formula & symmetry & method & electrical resistivity at 300 K [μΩ-cm] & lab value \\
\hline
damiaoite (In$_{2}$Pt) & - & PBEsol+SOC & 6.4 & - \\
GeSbTe$_{3}$ & R3m & DFT-r2SCAN & 53.0 & - \\
PtSrSb & P-6m2 & PBEsol+SOC & 28.0 & - \\
Zn$_{2}$IrNi & P4/mmm & DFT-r2SCAN & 4.7 & - \\
NiLaSi$_{2}$ & Cmcm & DFT-r2SCAN & 24.0 & - \\
Ga$_{4}$Co$_{3}$Mn & P4/mmm & DFT-PBEsol & 11.0 & - \\
Al$_{5}$Ba$_{3}$ & P6$_{3}$/mmc & DFT-r2SCAN & 130.0 & - \\
Sc3As2Se & Immm & DFT-r2SCAN & 17.0 & - \\
monoclinic cobalt monogermanide & - & DFT-r2SCAN & 15.0 & CoGe (P213): resistivity = 120 μΩ cm (300 K) \\
GaPtZr & P-62c & PBEsol+SOC & 170.0 & - \\
skutterudite-type nickel triphosphide & - & DFT-r2SCAN & 66.0 & - \\
Ti$_{7}$Ga$_{2}$O$_{6}$ & C2/m & DFT-r2SCAN & 110.0 & - \\
NiTa$_{4}$P & P4/mcc & DFT-r2SCAN & 58.0 & - \\
rock-salt TaC & Fm-3m & PBEsol+SOC & 15.0 & resistivity = 30 μΩ cm (fcc, pyrolytic deposit) \\
TmPdSn & P-62m & DFT-r2SCAN & 38.0 & - \\
SnCuHf & P6$_{3}$mc & PBEsol+SOC & 36.0 & - \\
Zr4C3 & C2/m & DFT-r2SCAN & 30.0 & ZrC0.75 (alloy, Fm-3m): resistivity = 130.2 μΩ cm (polycrystal, 298 K, pressed and sintered) \\
AlRhY & Pnma & DFT-r2SCAN & 45.0 & - \\
TiNiSi-type NiMnSi & - & DFT-PBEsol & 27.0 & - \\
copper cobalt sulfide (CuCo$_{2}$S$_{4}$) & Fd-3m & DFT-r2SCAN & 93.0 & resistivity = 400 μΩ cm (295 K, room-temperature literature value) \\
AgMgBaGe$_{2}$ & I-4m2 & DFT-r2SCAN & 18.0 & - \\
Heusler InAu$_{2}$Nd & - & DFT-r2SCAN & 33.0 & - \\
AlB2-type tantalum diboride & - & PBEsol+SOC & 10.0 & resistivity = 32.5 μΩ cm (298 K, probably sintered sample) \\
Al$_{3}$InZr$_{12}$ & P4/mmm & DFT-r2SCAN & 45.0 & - \\
HfY$_{3}$N$_{4}$ & Cmmm & DFT-r2SCAN & 15.0 & - \\
Co3Ga2Ge & Cmmm & DFT-PBEsol & 11.0 & - \\
Nb5Ge3B & P63/mcm & DFT-r2SCAN & 46.0 & - \\
WTa & Cm & PBEsol+SOC & 7.2 & - \\
Ni$_{2}$SrP$_{4}$ & Fddd & DFT-r2SCAN & 42.0 & - \\
Ga$_{7}$MgLa$_{2}$ & P-4m2 & DFT-r2SCAN & 47.0 & - \\
dipalladium silicide (Pd$_{2}$Si) & I4/mmm & DFT-r2SCAN & 6.4 & Pd2Si (P-62m): resistivity = 30 μΩ cm \\
TlSc$_{3}$B & Pm-3m & PBEsol+SOC & 120.0 & - \\